{"compound": "B1 BaS", "method": "LDA", "static dielectric constant": 14.2, "lab value": "static permittivity = 11.3"}
{"compound": "rhombohedral Nb₂LiNaO₆", "space_group": "R3, rhombohedral", "method": "PBE", "static dielectric constant": 36.2}
{"compound": "tetragonal HfO₂", "system": "+2% strain along [001], no Poisson relaxation", "method": "PBEsol", "static dielectric constant": 97.8, "lab value": "HfO2 (phase not stated): static permittivity = 25 (gate dielectric)"}
{"compound": "β-NaFeO2-type ZnGeN₂", "method": "PBEsol", "static dielectric constant": 10.5}
{"compound": "rock-salt MgSe", "system": "under biaxial strain of -1.2% in the (111) plane", "method": "PBEsol", "static dielectric constant": 16.2}
{"compound": "Ba2SnTiO6", "space_group": "Amm2", "method": "PBE", "static dielectric constant": 24.1}
{"compound": "tetragonal TaGaCa₂O₆", "space_group": "I4/m, tetragonal", "system": "constrained to the Sr₂GaTaO₆ lattice", "method": "PBEsol", "static dielectric constant": 86.4, "lab value": "unstrained TaGaCa2O6 (complex perovskite): static permittivity = 25 (at microwave frequency)"}
{"compound": "tetragonal SrLi₂GeS₄", "space_group": "I-42m, tetragonal", "system": "under biaxial strain of +0.8% in the (001) plane", "method": "LDA", "static dielectric constant": 9.6}
{"compound": "monoclinic Ge₃SiO₈", "space_group": "C2, monoclinic", "system": "(010) biaxial strain, ε∥ = +1.6%, ε⊥ = 0", "method": "PBE", "static dielectric constant": 5.1}
{"compound": "alpha-quartz SiO₂", "system": "under biaxial strain of +1% in the (0001) plane", "method": "PBEsol", "static dielectric constant": 4.6, "lab value": "unstrained SiO2 (quartz, P3121): static permittivity = 4.5 (approximate)"}
{"compound": "AlAs", "method": "r²SCAN", "static dielectric constant": 10.2, "lab value": "static permittivity = 10.06 (300 K)"}
{"compound": "monoclinic ZnBe₃O₄", "space_group": "Pm, monoclinic", "method": "PBEsol", "static dielectric constant": 8.2}
{"compound": "rhombohedral HfSiC₂", "space_group": "R3m, rhombohedral", "system": "under biaxial strain of +0.75% in the (0001) plane", "method": "PBE", "static dielectric constant": 16.6}
{"compound": "monoclinic Sb₂S₃", "space_group": "C2/m, monoclinic", "system": "under biaxial strain of +1.5% in the (001) plane", "method": "PBE+D3(BJ)", "remark": "doubtful", "static dielectric constant": 52.1, "lab value": "unstrained Sb2S3 (stibnite, Pnma): static permittivity = 15 (in the basal plane, 298 K, at 1 kHz)"}
{"compound": "wurtzite MgO", "system": "P = 1.5 GPa", "method": "PBEsol", "static dielectric constant": 6.9, "lab value": "MgO (NaCl type, Fm-3m) at ambient pressure: static permittivity = 10 (at 1 MHz)"}
{"compound": "trigonal HfSSe", "space_group": "P3m1, trigonal", "method": "PBE+D3(BJ)", "static dielectric constant": 36.3, "lab value": "HfSSe (CdI2 type, P-3m1): static permittivity = 37 (in the basal plane, 298 K, from oscillator fit to reflectance, infrared reflectance)"}
{"compound": "PbSb2O6-type SrSb₂O₆", "method": "PBE", "static dielectric constant": 9.5}
{"compound": "trigonal ZnMgO₂", "space_group": "P3m1, trigonal", "system": "+3.6% strain along [0001], no Poisson relaxation", "method": "PBE", "static dielectric constant": 8.4}
{"compound": "2H-WSe₂", "system": "under biaxial strain of +0.8% in the (0001) plane", "method": "PBE+D3(BJ)", "static dielectric constant": 13.3, "lab value": "unstrained WSe2 (P63/mmc): static permittivity = 16 (in the basal plane)"}
{"compound": "tetragonal ZrHfO₄", "space_group": "P-4m2, tetragonal", "method": "PBE", "static dielectric constant": 137.7, "lab value": "Hf0.5Zr0.5O2 (orthorhombic Pca2_1 (ferroelectric), Pca21): static permittivity = 32 (film, 10 nm, 300 K, capacitance-electric field measurement)"}
{"compound": "Rb2Mg2SbBi", "space_group": "P4mm", "system": "on the lattice of K2Mg2SbBi", "method": "PBE", "remark": "doubtful", "static dielectric constant": 13.0}
{"compound": "monoclinic Al₃GaP₂As₂", "space_group": "Pm, monoclinic", "system": "under biaxial strain of +2% in the (001) plane", "method": "PBE", "static dielectric constant": 12.2}
{"compound": "monoclinic HfS₃", "space_group": "P2₁/m, monoclinic", "system": "under biaxial strain of +4.5% in the (001) plane", "method": "PBE+D3(BJ)", "remark": "doubtful", "static dielectric constant": 11.4}
{"compound": "SbNbO4", "space_group": "P-1", "system": "on the lattice of AsNbO4", "method": "PBEsol", "static dielectric constant": 40.6}
{"compound": "rutile GeO₂", "system": "P = 15 GPa", "method": "PBE", "static dielectric constant": 12.9, "lab value": "GeO2 (P42/mnm) at ambient pressure: static permittivity = 14.5 (single crystal, in the basal plane, infrared reflectance)"}
{"compound": "tetragonal PaNa₃F₈", "space_group": "I4/mmm, tetragonal", "system": "+2.4% strain along [001], no Poisson relaxation", "method": "r²SCAN", "static dielectric constant": 6.5}
{"compound": "trigonal SnSi₅C₆", "space_group": "P31m, trigonal", "method": "PBE", "static dielectric constant": 11.3}
{"compound": "rhombohedral LiOH", "space_group": "R3m, rhombohedral", "system": "-3% axial strain in the [0001] direction", "method": "PBEsol", "static dielectric constant": 8.0}
{"compound": "zinc-blende AlP", "space_group": "F-43m", "system": "+2.25% biaxial strain in the (001) plane", "method": "PBE", "static dielectric constant": 10.5, "lab value": "unstrained AlP (F-43m): static permittivity = 9.8 (compilation)"}
{"compound": "monoclinic Zr₂ThO₆", "space_group": "C2/m, monoclinic", "method": "r²SCAN", "static dielectric constant": 18.1}
{"compound": "rhombohedral Cd₂GeSiO₆", "space_group": "R3, rhombohedral", "system": "+2.4% strain along [0001], no Poisson relaxation", "method": "PBEsol", "static dielectric constant": 14.4}
{"compound": "delafossite ScCuO₂", "space_group": "R-3m, rhombohedral", "method": "PBEsol", "static dielectric constant": 13.5}